chalcopyrite ZnGeP2 (space group I-42d) / r2SCAN+rVV10 / compression modulus 87 GPa; vs lab value: bulk modulus = 79 GPa (energy-dispersive x-ray diffraction in a diamond anvil cell)
V2Fe3CsO10 (space group R3) / r2SCAN+U / compression modulus 77 GPa